Simulation summary

DFT (r2SCAN) run on orthorhombic NiSi4P3 (Pmmn), no spin finished: energy of formation = -0.20 eV per atom
DFT (r2SCAN) run on tetragonal Mg2LaSi2 (I4/mmm) finished: density = 3.73 g/cm³, energy above competing phases = 21 meV/atom, states at Fermi level = 0.43 per eV per atom
DFT (r2SCAN) run on Zr3Ni3Sb4 (I-43d) finished: volume = 18.8 Å³ per atom [observed: volume = 18.60 Å³/atom (295 K, diffraction)]
DFT (r2SCAN) run on orthorhombic Sn2AlLa (Cmcm) finished: volume = 26.1 Å³ per atom
DFT-LDA run on monoclinic MoTaLiO6 (P21/c) finished: calculated band gap = 2.22 eV
DFT (PBEsol) run on tetragonal Sr2Sb (I4/mmm) finished: energy of formation = -0.89 eV per atom
hybrid DFT (HSE06) run on CaAs2O6 (P-31m) finished: calculated band gap = 5.67 eV
r2SCAN+rVV10 run on PdCl3 (Immm) finished: density = 4.11 g/cm³, cohesive energy = 2.72 eV/atom, states at Fermi level = 0.42 per eV per atom
DFT (PBE) run on monoclinic IrNiLuB (C2) finished: density = 12.67 g/cm³, energy above competing phases = 3 meV/atom, cohesive energy = 6.28 eV/atom, states at Fermi level = 0.58 per eV per atom
DFT (r2SCAN) run on tetragonal Ba6Na23B30 (P4/mmm) finished: density = 2.13 g/cm³, energy above competing phases = 19 meV/atom, cohesive energy = 4.06 eV/atom, states at Fermi level = 0.20 per eV per atom
Boltzmann equation in PET-MAD, on a structure that the potential relaxed and DFT didn't run on orthorhombic AlNa3P2 (Ibam), temperature: 300 finished: mean lattice thermal conductivity at 300 K by the Boltzmann equation in a learned potential = 1.46 W/(m K), lattice thermal conductivity in its best direction at 300 K by the Boltzmann equation in a learned potential = 1.90 W/(m K), lattice thermal conductivity in its worst direction at 300 K by the Boltzmann equation in a learned potential = 1.23 W/(m K), ratio of the best direction's lattice thermal conductivity to the worst's at 300 K by the Boltzmann equation in a learned potential = 1.55, mean lattice thermal conductivity with one isotope of each element at 300 K by the Boltzmann equation in a learned potential = 1.46 W/(m K), mean width of the phonons, as a share of their frequency, at 300 K by the Boltzmann equation in a learned potential = 5.0 %
DFT (r2SCAN) run on tetragonal Sn4BaTe5 (I4/m) finished: calculated band gap = 0.84 eV